{"formula": "Co2PtAl3", "case": "(110)-oriented film, ~8 Å thick, indexed on the ordered crystal's axes", "xc": "HSE06", "computed band gap [eV]": 0.0}
{"formula": "CaPt2AlGe", "sg": "P4/nmm", "xc": "HSE06", "computed band gap [eV]": 0.0}
{"formula": "Lu2O3 (lutetium(III) oxide)", "sg": "R-3c", "case": "(10-11) facet, 9.2-Å-thick slab", "xc": "HSE03", "computed band gap [eV]": 3.9, "lab value": "bulk Lu2O3 (cubic, Ia-3): band gap = 5.8 eV"}
{"formula": "WSi(101)", "sg": "P4/nmm", "case": "11.0-Å-thick slab", "xc": "r2SCAN", "computed band gap [eV]": 0.0}
{"formula": "LaO3(001)", "sg": "Cmcm", "case": "4.2-Å-thick slab", "xc": "HSE06", "computed band gap [eV]": 2.3}
{"formula": "Sb2SeTe2", "sg": "P2/m", "xc": "HSE06+D3", "computed band gap [eV]": 0.5, "lab value": "Sb2SeTe2 (R-3m): band gap = 0.34 eV (296 K, optical transmission)"}
{"formula": "Sc2Se2Te(100)", "sg": "Immm", "case": "5.9-Å-thick slab", "xc": "PBEsol", "remark": "doubtful: the gap is so narrow that the bands may be crossed or inverted", "computed band gap [eV]": 0.1}
{"formula": "LaPd4Sn2", "sg": "P42/mnm", "case": "(001) surface, 10.6 Å film", "xc": "HSE06", "computed band gap [eV]": 0.0}